compound & space group & case & measured & method & remark & result \\
\hline
ordered In0.125Ga0.125Al0.75P0.75As0.25 & Cm & - & - & PBE & - & hole effective mass (harmonic mean over directions) 0.278 m₀ \\
Rb$_{3}$Mn$_{2}$Cl$_{7}$ & I4/mmm, tetragonal & - & ordered moment = 4.3 μB (Sr3Ti2O7 type, for Mn, along c, precipitated from solution, neutron diffraction) & r²SCAN & - & largest local magnetic moment (spin contribution) 4.550 μB \\
rhombohedral Sb & R$\bar{3}$m, rhombohedral & neutral N interstitial, relative to the pure elements, supercell of 32 atoms & - & PET-OMat-S (machine-learned potential) & - & formation energy E$_{f}$ 2.21 eV \\
SnGe$_{2}$SeTe$_{2}$ & Cm, monoclinic & - & - & PET-OMat-S (machine-learned potential) & without LO-TO splitting & ω$_{max}$(Γ) 156 cm^-1 \\
Ga$_{5}$AlN$_{6}$ & Cm, monoclinic & neutral Ga vacancy defect (site 4 of 5), 36-site supercell & - & PBE+D4 & - & calculated largest eigenvalue gap in the neighborhood of the Fermi level 1.210 eV; calculated energy gap between occupied and unoccupied states 0.166 eV \\
YTaS$_{6}$ & Pm, monoclinic & - & - & PBE & doubtful: it includes the strain energy of another functional's geometry & formation enthalpy -0.99 eV/atom \\
alpha-SnO & P4/nmm & sheet, 2 layers & SnO (P4/nmm): ionisation energy = 4.65 eV (film, p-type, measured in air, photoelectron spectroscopy in air) & LDA & - & ionisation energy 4.79 eV \\
Al$_{2}$CS & R3m, rhombohedral & - & - & PBEsol & - & hole effective mass (harmonic mean over directions) 0.481 m₀ \\
Sn$_{4}$S$_{5}$Se$_{3}$ & Pm, monoclinic & two-dimensional (2D) nanosheet, 2L & bulk SnS1.25Se0.75 (alloy, P-3m1): optical gap = 1.71 eV (300 K, piezoreflectance) & HSE06@PBE & - & calculated direct band gap 1.666 eV \\
AlCu(100) surface & C2/m, monoclinic & 7.6 Å thick film & - & r2SCAN+D3(BJ) & doubtful: it includes the strain energy of another functional's geometry & surface formation energy 1.78 J/m^2 \\
HfZrN$_{2}$Cl$_{2}$ & C2/m, monoclinic & two-dimensional (2D) nanosheet, 2L & - & rev-vdW-DF2 & - & hole effective mass (harmonic mean over directions) 2.054 m₀ \\
PtCu2 & Immm & - & - & PBE & - & cell length a 2.729 Å; unit-cell parameter b 3.666 Å; lattice parameter c 7.960 Å \\